First-principles data

[PBE+D3(BJ)] rhombohedral MoS2, under biaxial strain of -2% in the (0001) plane: energy relative to the unstrained cell = 13.07 meV/atom, mean in-plane stress, positive in tension = -6.068 GPa
[LDA] triclinic CuWO4 [P-1] (remark: doubtful): largest spin moment on one atom = 0.000 μB [measured: ordered moment 0.67 μB (for Cu)]
[PBE] Fe1 Ni4 Se8 Y1 [F-43m], P = 3 GPa: computed band gap = 0.00 eV
[GW (G₀W₀@PBEsol)] ε-GaTe: computed band gap = 0.83 eV [measured: GaTe (monoclinic, C2/m): band gap 1.7 eV]
[PBEsol] Hf1 Nb1 Si8 Ti2 [Amm2], under biaxial strain of +3% in the (001) plane: volume = 15.1 Å³/atom
[PET-OMAD-S+D3(BJ) (machine-learned potential)] YSc2InN4 [I-4m2], -0.75% biaxial strain in the (001) plane: energy relative to the unstrained cell = 1.676 meV/atom, mean in-plane stress, positive in tension = -3.028 GPa
[PET-OMat-S (machine-learned potential)] Pb2SnS2Te [Immm]: lowest optical phonon at the zone centre (negative if imaginary) = -59.07 cm⁻¹
[SevenNet-0 (machine-learned potential)] ordered Cd3P0.5As1.5 [R-3m]: bulk modulus = 51 GPa
[PBEsol] NaTl-type LiAl, under biaxial strain of +1.5% in the (001) plane: lowest optical phonon at the zone centre (negative if imaginary) = 262.9 cm⁻¹
[PBEsol] Al1 O3 Y1 [R-3c], [0001]–[1-100] shear strain: +3.38%: energy relative to the unstrained cell = 4.176 meV/atom, shear stress = 3.951 GPa
[PBEsol] Mn2PdCdSb2 [R3m], on the lattice of Mn2NiCdSb2: magnetic moment = 1.22 μB/atom
[PBE+D3(BJ)] Mo1 Re1 S3 Se1 [Pmm2], [001]–[100] shear strain: +2.4%: mean distance to the nearest neighbour = 2.409 Å, shortest distance from Se to its first shell of neighbours = 2.521 Å, longest distance from Se to its first shell of neighbours = 2.542 Å
[LDA] CsBiF4 [R-3m], at 6 GPa: hole mass (harmonic mean over directions) = 1.540 m_e
[PBE] Sr2RuNbO6 [I4/m], -1.5% biaxial strain in the (001) plane: density of states within about 0.2 eV of the Fermi level = 0.340 states/eV per atom, spin polarisation near the Fermi level = -68.15 %, largest spin moment on one atom = 0.644 μB
[PBEsol] Hf1 O6 Pb2 Sn1 [P4/mmm] (remark: doubtful): hole mass (harmonic mean over directions) = 1.633 m_e
[PBE] Ga1 In3 N5 Sc1 [R3m]: volume = 15.0 Å³/atom
[SCAN] FeSi-type RuSi: formation energy = -0.68 eV/atom [measured: RuSi (phase not stated): formation enthalpy -67 kJ/mol (298 K)]
[PET-MAD-S 1.6+D3(BJ) (machine-learned potential)] Ga1 Sb1, under biaxial strain of +2% in the (001) plane: volume = 29.0 Å³/atom
[SevenNet-l3i5 (machine-learned potential)] O8 Re1 Sb2 Ta1 [I-4] (remark: without LO-TO splitting): highest zone-center phonon = 939 cm-1
[PBEsol] S1 Se1 W1, atomically thin sheet, -1% in-plane biaxial strain (remark: doubtful): electron affinity = 3.26 eV
[LDA] Nb1 O6 Pb2 Zr1 [P4mm] (remark: doubtful: it includes the strain energy of another functional's geometry): energy relative to the P4/mmm structure = -7.62 meV/atom
[SevenNet-l3i5 (machine-learned potential)] LaPd5 [P6/mmm]: volume = 18.9 Å³/atom [measured: volume 17.97 Å³/atom (diffraction)]
[LDA] ordered Sn0.3Si0.7 [R3m], under biaxial strain of +0.75% in the (0001) plane: volume = 23.5 Å³/atom
[SevenNet-0 (machine-learned potential)] ordered W0.5Mo0.5N [Pmm2]: volume = 10.4 Å³/atom
[PBEsol] ordered Hf0.375Ti0.625N [P2/m], under biaxial strain of +2% in the (001) plane: density of states within about 0.4 eV of the Fermi level = 0.395 states/eV per atom, energy relative to the unstrained cell = 12.38 meV/atom, mean in-plane stress, positive in tension = 9.823 GPa
[SCAN] Ni4GeSi3 [R3], +2.4% uniaxial strain along [1-100]: density of states within about 0.2 eV of the Fermi level = 0.316 states/eV per atom
[PBE] Sb [Pm-3m], starting from the Pm-3m structure: computed band gap = 0.00 eV [measured: Sb (amorphous): band gap 0.1 eV]
[SevenNet-0 (machine-learned potential)] RuNbO4 [P21/c]: shear modulus (Hill average) = 65.72 GPa, Young's modulus (Hill average) = 180.3 GPa, Poisson's ratio (Hill average) = 0.372, longitudinal speed of sound in a polycrystal = 6.911 km/s, transverse speed of sound in a polycrystal = 3.124 km/s, elastic Debye temperature = 477.4 K
[PBEsol] Cu3 S2 [P4mm]: density of states within about 0.2 eV of the Fermi level = 0.601 states/eV per atom
[r2SCAN] Si4 Ta1 V2 Zr1 [Pmm2]: density of states within about 0.2 eV of the Fermi level = 0.600 states/eV per atom
[MACE-MPA-0 (machine-learned potential)] Ca1 O9 Ta2 Y2 [I4/mmm], P = 4 GPa: volume = 13.3 Å³/atom
[PBEsol] Zr3Si3N8 [R3], +2.4% biaxial strain in the (0001) plane: energy relative to the unstrained cell = 11.84 meV/atom, mean in-plane stress, positive in tension = 6.251 GPa